Within PBEsol, SnWO$_{5}$ (Cm) (+1.5% biaxial strain in the (001) plane, other dimensions held) is found to have an E$_{strain}$ of 5.745 meV atom⁻¹ and an average in-plane stress (tensile positive) of 4.512 GPa.
TaNbNi6 (Pmm2) (+1.5% biaxial strain in the (100) plane) was studied in WC, where its average DOS within approximately ±0.2 eV of the Fermi level equals 0.668 states/eV per atom.
Within PBE+D3, ordered In$_{0.25}$Ga$_{0.75}$As$_{0.5}$Sb$_{0.5}$ (Cmm2) (-1% biaxial strain in the (001) plane) is found to have a volume of 27.7 A^3/atom.
Within LDA, ordered ZnSe$_{0.4}$Te$_{0.6}$ (I-4m2) is found to have a conduction-band effective mass of 0.08 m_0.
Experimentally, PbSe (Fm-3m) has a volume of 28.67 Å³/atom (298 K, diffraction). Within PBE, PbSe (P63/mmc) is found to have a volume of 36.8 A^3/atom.
ZrTaAlC (P-3m1) was studied in PET-OMat-S (machine-learned potential), where its volume equals 15.9 A^3/atom.
ordered Hg$_{2}$SnS$_{2.5}$Te$_{0.5}$ (P3m1) (at 2 GPa) was studied in MACE-MPA-0 (machine-learned potential), where its volume equals 23.1 A^3/atom.
Within PBEsol, CeRu2Si2 (I4/mmm) (-1.5% biaxial strain in the (001) plane) is found to have an out-of-plane strain normal to (001) of 1.362 %.
Within PET-OMat-S (machine-learned potential), ZrCr$_{2}$N$_{3}$ (I4/mmm) (remark: not the ground state) is found to have a volume of 10.3 A^3/atom.
ReSSe (R3m) was studied in LDA, where its minimum optical phonon frequency ω$_{min}$ at the Γ point (imaginary modes negative) equals 151.6 cm-1.
MgSnN$_{2}$ (R3m) was studied in LDA, where its minimum optical phonon frequency ω$_{min}$ at the Γ point (imaginary modes negative) equals 114.7 cm-1.
In the lab, CuSiO3 (R-3) shows a volume of 15.50 Å³/atom (diffraction). CuSiO3 (Imm2) was studied in SevenNet-0 (machine-learned potential), where its volume equals 8.9 A^3/atom.
NiW (P4/mmm) (on the lattice of NiFe) was studied in PBEsol, where its average DOS within approximately ±0.2 eV of the Fermi level equals 0.811 states/eV per atom, its mean magnitude of the group velocity on the Fermi surface equals 4.960 10⁵ m/s, its arithmetic mean of the Voigt and Reuss shear moduli equals 182.6 GPa, its Young's modulus (Voigt–Reuss–Hill average) equals 497.3 GPa, its single-crystal elastic constant C11 equals 1032 GPa and its single-crystal elastic constant C12 equals 281.3 GPa.
Within r2SCAN+D4, MgS (P6$_{3}$mc) (+1.5% biaxial strain in the (0001) plane) is found to have a hole conductivity effective mass (directional harmonic mean) of 0.735 m_0.
Within PBEsol, ordered InP$_{0.5}$As$_{0.5}$ (Pmn2$_{1}$) (+0.75% shear strain between [010] and [001]) (remark: doubtful: the gap is so narrow that the bands may be crossed or inverted) is found to have a calculated band gap E$_{g}$ of 0.08 eV.
Within PBE, Pb4SnS5 (I4/mmm) (on the lattice of Pb4SnSe5) is found to have a calculated minimum direct band gap of 0.318 eV.
Within MACE-MPA-0 (machine-learned potential), ScGe$_{2}$TaO$_{8}$ (I-4) is found to have an arithmetic mean of the Voigt and Reuss shear moduli of 78.55 GPa, a Young's modulus (Voigt–Reuss–Hill average) of 208.5 GPa, a single-crystal elastic constant C11 of 400.2 GPa, a single-crystal elastic constant C12 of 155.0 GPa, a single-crystal elastic constant C13 of 123.3 GPa and a single-crystal elastic constant C33 of 259.3 GPa.
Ba$_{2}$ZrSnO$_{6}$ (P4/mmm) (-1.5% uniaxial strain along [001]) was studied in PBEsol, where its mean strain normal to the load axis equals 0.348 %.
Within SevenNet-l3i5+D3(BJ) (machine-learned potential), CaCl$_{2}$ (Fm-3m) (+3% biaxial strain in the (001) plane, other dimensions held) is found to have an E$_{strain}$ of 14.77 meV atom⁻¹ and an average in-plane stress (tensile positive) of 2.993 GPa.
Within PBE, H2ZrMoO6 (R-3) is found to have a hole conductivity effective mass (directional harmonic mean) of 0.718 m_0.
ordered TaW$_{0.5}$Mo$_{0.5}$C$_{2}$ (Amm2) (+1.5% biaxial strain in the (010) plane) was studied in PBE, where its calculated band gap E$_{g}$ equals 0.00 eV.
Pb2CaCl6 (I4/mmm) was studied in r2SCAN, where its ΔE$_{f}$ equals -1.68 eV per atom.
MoRu (Pm-3m) was studied in PBEsol (remark: doubtful: it includes the strain energy of another functional's geometry), where its ΔE$_{f}$ equals 0.38 eV per atom.
Within PBEsol, WRe2 (Fmmm) (remark: doubtful) is found to have a mean magnitude of the group velocity on the Fermi surface of 6.387 10⁵ m/s.
Within PBEsol, AuAlTe$_{2}$ (R-3m) is found to have a calculated band gap E$_{g}$ of 0.00 eV.
As measured, unstrained CdIn2O4 (Fd-3m) has a volume of 13.75 Å³/atom (diffraction). Within PET-MAD-S 1.6 (machine-learned potential), spinel CdIn$_{2}$O$_{4}$ (Fd-3m) (-0.75% biaxial strain in the (001) plane) is found to have a volume of 13.8 A^3/atom.
Within LDA, Sc3CoC4 (Immm) is found to have an average DOS within approximately ±0.2 eV of the Fermi level of 0.379 states/eV per atom.
In the lab, unstrained TiO2 (P42/mnm) shows a volume of 10.38 Å³/atom (diffraction). Within rigid-ion Morse (force field), TiO$_{2}$(B) (C2/m) (-1.5% biaxial strain in the (001) plane) (remark: doubtful: it relaxed to a cell whose proportions differ from the given one's by over 8%) is found to have a volume of 12.1 A^3/atom.
TaMo$_{3}$Se$_{8}$ (P-6m2) was studied in GFN1-xTB (tight binding) (remark: without LO-TO splitting), where its highest phonon wavenumber at q = 0 (without LO–TO splitting) equals 292 cm-1.
ordered Nb$_{0.5}$Ta$_{0.5}$SeTe (P-6m2) was studied in rev-vdW-DF2, where its calculated band gap E$_{g}$ equals 0.00 eV.
Within r2SCAN, LuCoGa$_{5}$ (P4/mmm) (remark: doubtful: it includes the strain energy of another functional's geometry) is found to have a ΔE$_{f}$ of -0.44 eV per atom.
K$_{2}$PtC$_{2}$ (P-3m1) (+1.5% biaxial strain in the (11-20) plane) was studied in PET-OMat-S (machine-learned potential), where its E$_{strain}$ equals 6.388 meV atom⁻¹ and its average in-plane stress (tensile positive) equals 2.633 GPa.